Computed values

Crystal	Symmetry	Case	experiment	Method	Result
wurtzite magnesium telluride	-	ε_biax = +3% in the (0001) plane	unstrained MgTe (β, wurtzite, P63mc): band gap = 3.49 eV (direct)	B1WC	calculated minimum vertical band gap 2.993 eV; ΔE vs. the undeformed cell 11.33 meV/atom; avg. in-plane stress (+ = tension) 1.725 GPa
monoclinic K₂Li₄LaAcAs₄	C2/m, #12	ε_biax = +0.5% in the (001) plane	-	HSE06 hybrid DFT	calculated minimum vertical band gap 1.511 eV
tetragonal Li₃PO₄ (lithium phosphate)	I4̄2m, #121	-	Li3PO4 (γ, Pnma): band gap = 8.0 eV (single crystal)	DSH	calculated minimum vertical band gap 11.30 eV
tetragonal La₂Pd₂O₅	P4₂/m, #84	shear strain of +1.5% between the [001] and [110] directions	-	r²SCAN+SOC	calculated minimum vertical band gap 1.550 eV
triclinic I₈BrCl₃	P1, #1	(100) in-plane biaxial strain of -2.25%, no out-of-plane cell relaxation	-	DFT-LDA	calculated minimum vertical band gap 1.215 eV
trigonal RbNaZn₂Sb₂	P3̄m1, #164	-	-	r²SCANh	calculated minimum vertical band gap 1.556 eV
CdI2-type hafnium diselenide	-	at a pressure of 1 GPa	HfSe2 (1T, P-3m1) at ambient pressure: smallest direct gap = 2.02 eV (reflectivity)	HSE06+D3(BJ)	calculated minimum vertical band gap 1.966 eV
3R-silver indium oxide	-	under uniaxial strain of +2% in the [112̄0] direction	unstrained AgInO2 (3-layer polytype, R-3m): smallest direct gap = 3.0 eV (powder, diffuse reflectance)	HSE06 hybrid DFT	calculated minimum vertical band gap 2.592 eV
orthorhombic Ba₂BiInS₅	Cmc2₁, #36	-	-	CAM-B3LYP	calculated minimum vertical band gap 5.811 eV
monoclinic ordered GaAs₀.₅Sb₀.₅	Cm, #8	under uniaxial strain of -1.5% in the [100] direction	unstrained GaAs0.5Sb0.5 (alloy, F-43m): band gap = 0.81 eV	HSE06 hybrid DFT	calculated minimum vertical band gap 0.888 eV
Cu2TlAlTe4	I-42m	-	-	HSE06 hybrid DFT	calculated minimum vertical band gap 0.440 eV
InGa5As6	P31m	-1.5% uniaxial strain along [11-20]	-	DD-RSH-CAM	calculated minimum vertical band gap 1.052 eV
CdI2-type silicon disulfide	-	under uniaxial strain of +1.5% in the [112̄0] direction	-	HSE06+D3(BJ)	calculated minimum vertical band gap 2.854 eV; ΔE vs. the undeformed cell 2.517 meV/atom; uniaxial stress σ (positive in tension) 3.155 GPa
hexagonal KScTe₂	P6₃/mmc, #194	in the unit cell of RbScTe₂	-	HSEsol	calculated minimum vertical band gap 2.135 eV
rhombohedral In₆GaAlAs₈	R3m, #160	in the unit cell of In₆GaAlP₈	-	HSE06 hybrid DFT	calculated minimum vertical band gap 0.973 eV
orthorhombic PbGa₂S₂Se₂	Cccm, #66	-	-	HSE12	calculated minimum vertical band gap 3.364 eV; harmonic mean of the directional hole effective masses 0.530 mₑ; VRH shear modulus G 20.85 GPa; E_Hill 53.02 GPa; isotropic Poisson ratio (VRH) 0.271; polycrystalline P-wave velocity 3.516 km/s